DFT results

A neutral gallium vacancy defect in ScGa2Al3N6 (C2/m) (36-atom cell, from the pure elements) was studied in PBE, where its ΔEf equals 4.42 eV.

Within PBEsol, the neutral nitrogen self-interstitial in ScIn3Al2N6 (Cm) (36-atom cell) is found to have a total spin moment ms of the cell of 1 μB and a maximum atom-resolved spin moment of 0.368 μB.

Within PBEsol, Ga2Al2Sb3As (Fmm2) is found to have a mean nearest-neighbour (NN) distance of arsenic for a coordination number of 4 of 2.484 Å.

The (100) surface of MgZnO2 (Cmmm) (3.9 Å film) was studied in PBE, where its surface energy σ equals 2.70 J m-2.

Within PBEsol, a (001)-oriented surface of HfZrN2 (I41/amd) (9.0 Å film) is found to have a DOS within ~0.2 eV of EF of 0.402 states/eV per atom.

hafnium titanate (P21) was studied in PBEsol, where its E_f equals -3.37 eV per atom. In the lab, HfTiO4 (orthorhombic alpha-PbO2 type, disordered, Pbcn) shows a formation enthalpy of -2034 kJ/mol (powder, 298 K, oxide-melt solution calorimetry with tabulated oxide enthalpies).

Aluminum substituting for germanium in Sn3Ge2SiN8 (Imm2) (1 in 4) was studied in MS2 (remark: doubtful: it includes the strain energy of another functional's geometry), where its substitutional energy equals -1.65 eV.

MgCd2ZnO4 (Amm2) was studied in PBEsol, where its computed maximum gap around the Fermi energy equals 0.359 eV and its computed energy separation between the highest filled and lowest empty states equals 0.359 eV.

Within AM05, a (11-20)-oriented surface of Ru2Ni (P-3m1) (5.3 Å film) is found to have a DOS within ~0.2 eV of EF of 1.477 states/eV per atom.

A (11-20)-oriented surface of Cs2BrCl (R-3m) (7.5 Å film) was studied in PBE, where its electron affinity χ equals 1.48 eV.

thallium bismuth telluride (R-3m) was studied in HSE06@PBE, where its computed direct band gap equals 0.485 eV.

Hf2ZrIn3C6 (P2/m) was studied in rev-vdW-DF2, where its DOS within ~0.4 eV of EF equals 0.440 states/eV per atom.

hafnium tetrachloride (P2/c) was studied in PET-OMat-S+D3(BJ) (machine-learned potential), where its arithmetic mean of the Voigt and Reuss shear moduli equals 6.05 GPa and its Young's modulus E in the Hill approximation equals 15.41 GPa.

Within PBE, phosphorus substituting for nitrogen (next to 3 Al and 1 Sc) in ScAlN2 (P3m1) (1 in 18) is found to have a lattice constant a of 3.378 Å, a lattice parameter c of 5.257 Å, an average of the 4 shortest interatomic distances from the doping site of 2.383 Å and a change in average atomic volume of 3.513 %.

Within PET-OMAD-S (machine-learned potential), Ti2Mo2CN (I-4m2) is found to have an atomic volume of 12.3 A^3/atom.

arsenic telluride (C2/m) was studied in PBE+D3(BJ) (remark: doubtful: the k-points may have missed a band edge, or a crossing of bands), where its computed maximum gap around the Fermi energy equals 0.343 eV and its computed energy separation between the highest filled and lowest empty states equals 0.343 eV. Experimentally, it has a band gap of 1.0 eV (monoclinic, 0 K).

hexagonal zinc selenide was studied in HSE06+D3(BJ), where its computed direct band gap equals 2.341 eV. In experiments on ZnSe (P63mc), the band gap is 2.8 eV (wurtzite, 0 K, direct).

Within PET-OMat-S (machine-learned potential), a (0001)-oriented surface of CoAlO3 (R-3) (17.1 Å film) is found to have a surface energy σ of 1.51 J m-2.

Within PET-OMAD-S (machine-learned potential), a (101)-oriented surface of indium monotelluride (I4/mcm) (10.8 Å film) is found to have a surface energy σ of 0.41 J m-2.

A neutral Al vacancy in K2NaAlF6 (Fm-3m) (40-atom cell) was studied in PBE+D3, where its computed maximum gap around the Fermi energy equals 5.826 eV and its computed energy separation between the highest filled and lowest empty states equals 1.237 eV.

A (100)-oriented surface of tantalum arsenide (I41md) (5.1 Å film) was studied in LDA, where its E_vac − EF equals 4.92 eV.

A neutral titanium vacancy defect in ilmenite-type zinc metatitanate (40-atom cell) was studied in PBEsol, where its total spin moment ms of the cell equals 4 μB and its maximum atom-resolved spin moment equals 0.453 μB.

A 2D sheet of Fe4S2TeSe was studied in PBE (remark: doubtful: the cell and its end members may not have kept one structure), where its E_mix (reference: Fe2SSe and Fe2STe sheets of the same type) equals -0.95 meV per atom.

Within PET-MAD-S 1.6 (machine-learned potential), W3Ge2Si4 (C2/m) is found to have an atomic volume of 13.9 A^3/atom.